Calculated properties

DFT (r2SCAN) predicts that the intermetallic CaMg5La2 (100) surface [I4/mmm, #139] (5.0 Å film) (remark: doubtful: the cells may differ in a second way, such as a distortion that only some of them made, so their differences needn't come from the stated change) has a surface energy σ of 0.69 J m⁻². DFT (r2SCAN) gives the intermetallic Sc3ZnAl2 (110) surface [P4/mmm, #123] (9.3 Å film) an electron work function of 3.72 eV. DFT (r2SCAN) predicts that Nb-site vanadium in niobium gallium carbide (Nb3Ga2C) [P4_132, #213] (1 in 12) has a lattice parameter a of 7.025 Å, an average nearest-neighbor distance at the 2-coordinate dopant site of 2.097 Å and a change in cell volume per atom of -1.390 %. hybrid DFT (HSE06) gives Ag2HgGeS4 [I-4, #82] a calculated E_gap of 1.57 eV. DFT (r2SCAN) predicts that Ta substituting for Ti in Hf2Nb2TiC5 [R3m] (1 in 4) has a lattice parameter a of 3.196 Å, a unit cell dimension c of 39.16 Å, an average nearest-neighbor distance at the 6-coordinate dopant site of 2.226 Å and a change in cell volume per atom of 0.377 %. hybrid DFT (HSE06) gives the wolframite-type InVO4 (001) surface [P2/c, #13] (4.9 Å film) a calculated E_gap of 4.34 eV. N12 gives intermetallic TaW2 [P2_1/m, #11] a volume of 16.3 Å^3/atom. hybrid DFT (HSE06) gives Pb2Sn6Se5S3 [Cm] a calculated E_gap of 0.89 eV. DFT (PBEsol) predicts that intermetallic MoPd6Zn [P4/mmm, #123] has a mean density of states in a window of roughly ±0.4 eV centred on E_F of 0.642 states/eV per atom. PET-MAD-S 1.6 (machine-learned potential) predicts that Ba2Cu2BiS5 [C2/m] has a bulk modulus B_0 of 51 GPa. r²SCAN+D3(BJ)-ATM+SOC predicts that the (100) surface of SrCu2Si2 [I4/mmm] (8.3 Å film) (remark: doubtful: it includes the strain energy of another functional's geometry) has a surface energy σ of 1.36 J m⁻². SevenNet-0 (machine-learned potential) gives Cl-site Se (site 2 of 4) in gallium aluminum chloride (GaAlCl4) [P2_1/c, #14] (1 in 16) (remark: doubtful: it includes the strain energy of another functional's geometry) a substitution energy E_sub of 2.10 eV. DFT (r2SCAN) predicts that Ca2MgPt4Ge3 [C222] has a mean density of states in a window of roughly ±0.4 eV centred on E_F of 0.464 states/eV per atom. DFT (PBEsol) predicts that intermetallic Mn3IrPt11Ga [P4mm, #99] has a mean density of states in a window of roughly ±0.4 eV centred on E_F of 0.765 states/eV per atom, a spin polarisation in the vicinity of the Fermi level of 33.08 % and a maximum spin magnetic moment on a single atom of 3.743 Bohr magnetons. DFT (PBEsol) predicts that N-site H in Hf2ZrCN2 [C2/m, #12] (1 in 10) has a mean density of states in a window of roughly ±0.4 eV centred on E_F of 0.278 states/eV per atom. hybrid DFT (HSE06) predicts that Co-site Zn in intermetallic LaCoNi [P-6m2, #187] (1 in 8) has a substitution energy E_sub of -7.70 eV. BLYP gives MgPt4Pd4 [I4/mmm] a mean density of states in a window of roughly ±0.4 eV centred on E_F of 1.006 states/eV per atom. mBEEF predicts that a (0001)-oriented surface of yttrium palladium boride (Y2Pd6B) [R-3m, #166] (9.3 Å film) has a mean density of states in a window of roughly ±0.2 eV centred on E_F of 0.423 states/eV per atom. DFT (PBEsol) predicts that the (100) surface of RuN2 [Pnnm] (4.1 Å film) has a ⟨d_NN⟩ of 1.426 Å, a film thickness (nucleus to nucleus) of 2.561 Å and a shortest nearest-neighbor distance of 1.223 Å. DFT (PBEsol) predicts that Cu-site Co (next to 4 Cu, 2 Ge and 6 Zn) in copper zinc germanide (Cu6Zn5Ge) [P2/m, #10] (1 in 12) (remark: doubtful: it relaxed to a cell whose proportions differ from the given one's by over 8%) has a mean density of states in a window of roughly ±0.4 eV centred on E_F of 0.299 states/eV per atom. DFT (r2SCAN) predicts that Cd2CuP2O8 [P-1] has a volume of 12.6 Å^3/atom. In experiments on Cd2CuP2O8 (P-1), the volume is 12.51 Å³/atom (295 K, diffraction). DFT (LDA) predicts that the (110) surface of Cs2Al2P2S [C2/m] (11.2 Å film) has an EA of 1.54 eV. PBEsol+U gives Mg-site Cu in wolframite-type MgWO4 (12.5% Cu) (remark: doubtful) a calculated largest E_g near the Fermi energy of 1.605 eV. When undoped MgWO4 (wolframite, P2/c) is measured, the band gap is 4.06 eV (direct, optical absorption). DFT (r2SCAN) gives a neutral Cu-site vacancy (next to 10 Cu and 2 Rh) in intermetallic RhCu7 [Fm-3m, #225] (32-atom cell) an average outward relaxation of the first-neighbor shell around the defect of -0.022 Å and a maximum host-atom displacement Δr_max of 0.042 Å.